C2H6BaN8O4 (C2/c): calculated and measured properties

Volume
- calculated, r2SCAN+rVV10: 9.9 Å³/atom
- expt.: 10.38 Å³/atom (298 K, diffraction)